How well do first-principles methods describe NdBi2O4Cl (P4/mmm)?

Volume: calculated: r²SCAN+rVV10 17.17 Å³/atom; PBEsol 16.8 Å³/atom; MACE-MPA-0 (machine-learned potential) 18.11 Å³/atom; PBE 18.06 Å³/atom; r2SCAN 17.5 Å³/atom; HSE06 17.47 Å³/atom; BEEF-vdW 18.17 Å³/atom | lab: 17.16 Å³/atom (diffraction)
Lattice constant c: calculated: PBEsol 8.838 Å | lab: 8.988 Å (diffraction)
Lattice constant a: calculated: PBEsol 3.899 Å | lab: 3.908 Å (diffraction)